Calculated properties

* rhombohedral PtNi2Pb4 [R-3m, rhombohedral]: r²SCAN cell volume per atom 22 Å³ per atom
* monoclinic C2H6Hg [P2_1/c, monoclinic]: AM05 (remark: doubtful) mh* (harmonic average over directions) 2.181 mₑ
* tetragonal MgBeZn2Se4 [I-42m, tetragonal]: DFT-LDA mh* (harmonic average over directions) 0.309 mₑ
* orthorhombic Cd2SnO4: optPBE-vdW formation enthalpy -1.5 eV atom⁻¹
* monoclinic CuNCO [Cm, monoclinic]: r²SCAN me* 1.33 mₑ
* CuF3 [C2/m]: rev-vdW-DF2 strong-absorption edge at α = 10 × 10⁴ cm⁻¹ 1.638 eV, power reflection coefficient at 589 nm 23.71 %, index of refraction at 589 nm 2.602, optical constant k at λ = 589 nm 0.818, index of refraction at 193 nm 1.045, optical constant k at λ = 193 nm 0.000
* Ti2CrIr2NiAl2 [P-4m2]: PET-OMat-S (machine-learned potential) bulk modulus B0 194 GPa
* titanite-type CaGe2O5 [C2/c], -1.2% biaxial strain in the (100) plane: r²SCAN cell volume per atom 11 Å³ per atom [measured: unstrained CaGe2O5 (P1): volume = 11.28 Å³/atom (diffraction)]
* monoclinic Sc5HfN6 [C2/m, monoclinic]: PET-OMAD-S (machine-learned potential) bulk modulus B0 200 GPa
* rhombohedral LiAlS2 [R3m, rhombohedral]: TASK calculated band gap 3.9 eV
* triclinic Ag2Zn2AlGaTe6 [P1, triclinic]: r²SCAN me* 0.12 mₑ
* monoclinic AlGaO3 [C2/c, monoclinic]: GGA-PBEsol me* 0.32 mₑ
* monoclinic Pb7S5Se2 [C2/m, monoclinic]: DFT-LDA (remark: doubtful: the gap is so narrow that the bands may be inverted) mh* (harmonic average over directions) 0.103 mₑ
* Sc2Ni9Ga [P4/mmm], -2.4% biaxial strain in the (001) plane: r²SCAN electronic DOS in a window of about ±0.4 eV centered on the Fermi energy 0.619 states/eV per atom, spin polarisation in the vicinity of the Fermi level -52.83 %, maximum site-projected spin moment 0.398 μ_B
* orthorhombic Cs3ReO4 [Imm2, orthorhombic]: HSEsol calculated direct band gap 3.015 eV, mh* (harmonic average over directions) 2.888 mₑ
* CoNiAg6 [Cmmm]: HSE calculated band gap 0.0 eV
* C7H3F2N [P21/m]: PBEsol+D3(BJ) cell volume per atom 11 Å³ per atom [measured: volume = 11.80 Å³/atom (172 K, diffraction)]
* cubic Na3TeF [Pm-3m, cubic], +0.5% isotropic strain within the (001) plane: GGA-PBEsol calculated band gap 2.1 eV
* tetragonal BeCo2Si [P4/mmm, tetragonal]: vdW-DF2 electronic DOS in a window of about ±0.2 eV centered on the Fermi energy 0.488 states/eV per atom, average band velocity magnitude at EF 2.357 10⁵ m/s, G_Hill 93.46 GPa, Young's modulus E in the Hill approximation 240.9 GPa, elastic tensor component C11 269.7 GPa, elastic tensor component C12 164.4 GPa
* ScAl2BP4 [Imm2]: r²SCAN cell volume per atom 19 Å³ per atom
* Hg2MgTe3 [P-3m1]: GGA-PBEsol electronic DOS in a window of about ±0.2 eV centered on the Fermi energy 0.540 states/eV per atom
* Cs2MnF2I4 [I4/mmm]: BEEF-vdW electronic DOS in a window of about ±0.2 eV centered on the Fermi energy 0.194 states/eV per atom, spin polarisation in the vicinity of the Fermi level 31.61 %, maximum site-projected spin moment 3.178 μ_B
* hexagonal NiCo6Pt [P-6m2, hexagonal]: PBEsol+SOC net magnetization 1.4 μB per atom
* trigonal Co7Ni2 [P-31m, trigonal]: GGA-PBEsol electronic DOS in a window of about ±0.2 eV centered on the Fermi energy 1.016 states/eV per atom, spin polarisation in the vicinity of the Fermi level -70.10 %, G_Hill 119.4 GPa, Young's modulus E in the Hill approximation 307.4 GPa, elastic tensor component C11 435.1 GPa, elastic tensor component C12 160.6 GPa